Simulation summary

compound; symmetry; functional; result; lab value
YbCs₂Cl₄; No. 139; r2SCAN+rVV10; "elastic constant (C11) 53.4 GPa; elastic constant (C12) 6.4 GPa; elastic constant (C13) 9.5 GPa; elastic constant (C33) 44.3 GPa; elastic constant (C44) 3.9 GPa; elastic constant (C66) 9.0 GPa"; -
Cu₅Pd₆V; No. 65; DFT-r2SCAN; "elastic constant (C44) 97.1 GPa; elastic constant (C55) 102 GPa; elastic constant (C66) 56.9 GPa"; -
CaGa₂Se₄O₁₂; No. 2; DFT-r2SCAN; "elastic constant (C24) 8.2 GPa; elastic constant (C25) -6.4 GPa; elastic constant (C26) 4.1 GPa; elastic constant (C34) 8.2 GPa; elastic constant (C35) 2.6 GPa; elastic constant (C36) 8.2 GPa"; -
RhPt3B2; Pm; DFT-r2SCAN; elastic constant (C46) -1.0 GPa; -
Rh₂NiF₁₂; No. 2; r2SCAN+U+rVV10; "elastic constant (C44) 19.4 GPa; elastic constant (C55) 19.3 GPa; elastic constant (C66) 20.7 GPa; elastic constant (C14) -4.7 GPa; elastic constant (C15) -3.3 GPa; elastic constant (C16) -0.5 GPa"; -
AlNi₄Mn; No. 12; DFT-r2SCAN; "elastic constant (C11) 281 GPa; elastic constant (C12) 173 GPa; elastic constant (C13) 90.2 GPa; elastic constant (C22) 226 GPa; elastic constant (C23) 159 GPa; elastic constant (C33) 281 GPa"; -
GaInZnTe₂S₂; No. 1; r2SCAN+rVV10; "elastic constant (C11) 51.9 GPa; elastic constant (C12) 27.1 GPa; elastic constant (C13) 34.5 GPa; elastic constant (C22) 57.6 GPa; elastic constant (C23) 34.0 GPa; elastic constant (C33) 61.6 GPa"; -
C₆H₂₆As₂Mn₃N₈S₆; No. 2; r2SCAN+rVV10; "elastic constant (C11) 41.1 GPa; elastic constant (C12) 10.7 GPa; elastic constant (C13) 15.5 GPa; elastic constant (C22) 34.9 GPa; elastic constant (C23) 17.5 GPa; elastic constant (C33) 44.3 GPa"; -
EuNaS₂; No. 166; DFT-r2SCAN; "elastic constant (C11) 91.7 GPa; elastic constant (C12) 24.8 GPa; elastic constant (C13) 24.4 GPa; elastic constant (C33) 55.9 GPa; elastic constant (C44) 23.6 GPa; elastic constant (C14) 4.5 GPa"; -
Eu3Ga5; Cmcm; DFT-r2SCAN; "elastic constant (C11) 94.5 GPa; elastic constant (C12) 35.0 GPa; elastic constant (C13) 29.3 GPa; elastic constant (C22) 96.1 GPa; elastic constant (C23) 19.5 GPa; elastic constant (C33) 102 GPa"; -
SrBr₂; No. 62; r2SCAN+rVV10; "elastic constant (C11) 39.7 GPa; elastic constant (C12) 15.6 GPa; elastic constant (C13) 17.2 GPa; elastic constant (C22) 32.3 GPa; elastic constant (C23) 14.7 GPa; elastic constant (C33) 44.8 GPa"; -
MgCaSi; No. 62; DFT-r2SCAN; "elastic constant (C11) 116 GPa; elastic constant (C12) 19.3 GPa; elastic constant (C13) 21.3 GPa; elastic constant (C22) 120 GPa; elastic constant (C23) 36.4 GPa; elastic constant (C33) 92.5 GPa"; -
SmCsP₄O₁₂; No. 14; DFT-r2SCAN; "elastic constant (C11) 93.0 GPa; elastic constant (C12) 36.7 GPa; elastic constant (C13) 33.6 GPa; elastic constant (C22) 110 GPa; elastic constant (C23) 48.3 GPa; elastic constant (C33) 123 GPa"; -
Ru₂USi₂; No. 139; DFT-r2SCAN; "elastic constant (C11) 277 GPa; elastic constant (C12) 154 GPa; elastic constant (C13) 92.7 GPa; elastic constant (C33) 286 GPa; elastic constant (C44) 87.1 GPa; elastic constant (C66) 137 GPa"; C11 268 GPa (4.2 K, ultrasonic sound velocity), C13 112.8 GPa (20 K, resonant ultrasound spectroscopy), C33 313 GPa (ThCr2Si2-type body-centered tetragonal, ultrasonic sound velocity), C44 97.2 GPa (4.2 K, ultrasonic sound velocity), C66 126 GPa (4.2 K, ultrasonic sound velocity)
MnPt5Ge; P4/mmm; DFT-r2SCAN; "elastic constant (C11) 299 GPa; elastic constant (C12) 187 GPa; elastic constant (C13) 165 GPa; elastic constant (C33) 272 GPa; elastic constant (C44) 85.3 GPa; elastic constant (C66) 117 GPa"; -
AgTi₃; No. 129; DFT-r2SCAN; "elastic constant (C11) 185 GPa; elastic constant (C12) 58.3 GPa; elastic constant (C13) 92.0 GPa; elastic constant (C33) 150 GPa; elastic constant (C44) 62.1 GPa; elastic constant (C66) 14.2 GPa"; -
BaCO3; Pmmn; DFT-r2SCAN; "elastic constant (C11) 79.3 GPa; elastic constant (C12) 43.3 GPa; elastic constant (C13) 28.5 GPa; elastic constant (C22) 155 GPa; elastic constant (C23) 47.6 GPa; elastic constant (C33) 174 GPa"; -
Ir₂RhMg₃Y₂La; No. 38; DFT-r2SCAN; "elastic constant (C44) 33.8 GPa; elastic constant (C55) 49.1 GPa; elastic constant (C66) 45.3 GPa"; -
Bi₂InBa; No. 15; r2SCAN+rVV10; "elastic constant (C44) 16.7 GPa; elastic constant (C55) 5.7 GPa; elastic constant (C66) 13.0 GPa; elastic constant (C15) -0.5 GPa; elastic constant (C25) 0.6 GPa; elastic constant (C35) 1.0 GPa"; -
Os₂Tm; No. 194; DFT-r2SCAN; "elastic constant (C11) 303 GPa; elastic constant (C12) 202 GPa; elastic constant (C13) 206 GPa; elastic constant (C33) 283 GPa; elastic constant (C44) 59.9 GPa"; -
Ga₂ZnMg₈; No. 12; DFT-r2SCAN; elastic constant (C46) -0.3 GPa; -
CH₅NaO₆P₂; No. 14; r2SCAN+rVV10; elastic constant (C46) -0.2 GPa; -
SnO; No. 19; DFT-r2SCAN; "elastic constant (C11) 39.1 GPa; elastic constant (C12) 13.4 GPa; elastic constant (C13) 18.5 GPa; elastic constant (C22) 35.0 GPa; elastic constant (C23) 20.1 GPa; elastic constant (C33) 51.1 GPa"; -
HfAg₂Te₃; No. 11; r2SCAN+rVV10; elastic constant (C46) 8.2 GPa; -
Fe2Pt3Cu; P4/mmm; DFT-r2SCAN; "elastic constant (C11) 351 GPa; elastic constant (C12) 112 GPa; elastic constant (C13) 181 GPa; elastic constant (C33) 278 GPa; elastic constant (C44) 103 GPa; elastic constant (C66) 51.5 GPa"; -
Ca₅As₃F; No. 140; DFT-r2SCAN; "elastic constant (C11) 94.8 GPa; elastic constant (C12) 23.9 GPa; elastic constant (C13) 31.3 GPa; elastic constant (C33) 90.8 GPa; elastic constant (C44) 27.2 GPa; elastic constant (C66) 44.4 GPa"; -
Nb10Ge7; P-31m; DFT-r2SCAN; "elastic constant (C11) 337 GPa; elastic constant (C12) 123 GPa; elastic constant (C13) 105 GPa; elastic constant (C33) 333 GPa; elastic constant (C44) 80.2 GPa; elastic constant (C15) 13.5 GPa"; -
Zn₅PtCa₂; No. 63; DFT-r2SCAN; "elastic constant (C11) 110 GPa; elastic constant (C12) 41.0 GPa; elastic constant (C13) 42.4 GPa; elastic constant (C22) 101 GPa; elastic constant (C23) 57.6 GPa; elastic constant (C33) 112 GPa"; -
RuFeLa₂Si₄; No. 38; DFT-r2SCAN; "elastic constant (C44) 87.1 GPa; elastic constant (C55) 77.4 GPa; elastic constant (C66) 72.2 GPa"; -
SnRuMn₂; No. 119; DFT-r2SCAN; "elastic constant (C11) 195 GPa; elastic constant (C12) 114 GPa; elastic constant (C13) 99.0 GPa; elastic constant (C33) 201 GPa; elastic constant (C44) 93.2 GPa; elastic constant (C66) 101 GPa"; -
Al₂La₂Si; No. 63; DFT-r2SCAN; "elastic constant (C44) 46.1 GPa; elastic constant (C55) 64.8 GPa; elastic constant (C66) 44.8 GPa"; -
CuMg₇; No. 187; DFT-r2SCAN; "elastic constant (C11) 80.7 GPa; elastic constant (C12) 31.0 GPa; elastic constant (C13) 26.3 GPa; elastic constant (C33) 80.9 GPa; elastic constant (C44) 28.4 GPa"; -